First-principles data

* In3GaAl2N6 in P1: r²SCAN electron effective mass 0.15 electron masses
* CaCd2P2 in P-3m1, +1% biaxial strain in the (0001) plane: TPSS theoretical smallest direct gap 0.979 eV; vs observed: unstrained CaCd2P2 (P-3m1): band gap = 1.58 eV (powder, photoluminescence)
* CaIr2Ga2 in P4/mbm: PET-MAD-S 1.6 (machine-learned potential) elastic constant C44 61.39 GPa, Poisson's ratio (Hill average) 0.311, longitudinal speed of sound in a polycrystal 4.550 km/s, transverse speed of sound in a polycrystal 2.381 km/s, elastic Debye temperature 313.9 K
* In3GaN4 in I-42m: HSE theoretical smallest direct gap 0.991 eV
* KCO2H in Cmcm: HSE onset of strong absorption (10 per μm) 7.304 eV, reflectance at 589 nm 3.753 %, refractive index at 589 nm 1.480, extinction coefficient at 589 nm 0.000, refractive index at 193 nm 1.672, extinction coefficient at 193 nm 0.002
* W2C in P-31m: r²SCAN (remark: doubtful: two programs disagree under PBEsol) reflectance at 589 nm 51.20 %, extinction coefficient at 589 nm 2.921, extinction coefficient at 193 nm 2.244
* CaLa2Zn6 in P6/mmm, +1.5% uniaxial strain along [0001]: HSE theoretical band gap 0.00 eV
* Hf2FeMg in P4/mmm: DFT-LDA density of states within about 0.2 eV of the Fermi level 1.081 states/eV per atom